When K4TlVMo2O12 (P-3) is calculated with hybrid DFT (HSE06), the calculated minimum vertical gap between the valence and conduction bands is 3.96 eV. We ran r2SCAN+rVV10 on tetragonal BaHgSe2 (I4/mcm, #140) and found that its calculated minimum vertical gap between the valence and conduction bands is 1.95 eV. Experiment gives BaHgSe2 (Pmc21) a band gap of 1.56 eV (optical diffuse reflectance spectroscopy).